Computed values

hexagonal NbCo2 in #181, at 4.5 GPa / PBE / volume: 12.7 Å³/atom [observed: NbCo2 (Fd-3m) at ambient pressure: volume 12.95 Å³/atom (diffraction)]
SrAg4CTe in R3m / PBE / volume: 21.5 Å³/atom